First-principles data

PBE gives Ag3InGa2C3 (space group P-62m) (remark: doubtful: it includes the strain energy of another functional's geometry) a ΔH_f of 0.64 eV atom⁻¹. MACE-MPA-0 (machine-learned potential) predicts that ordered Pt2In0.5Ga0.5 (space group P-6m2) has a G_H of 22.53 GPa, a Hill Young's modulus E_H of 64.99 GPa, a C11 of 245.4 GPa, a C12 of 216.3 GPa, a C13 of 124.7 GPa and a C33 of 279.7 GPa. PET-OMat-S (machine-learned potential) gives α-Si3N4 (space group P31c) a mean atomic volume of 10.7 Å3/atom. When Si3N4 (P31c) is measured, the volume is 10.49 Å³/atom (diffraction). PBE+D3(BJ) gives CdGeO2Br2 (space group Pmm2) (P = 6 GPa) a mean atomic volume of 17.1 Å3/atom.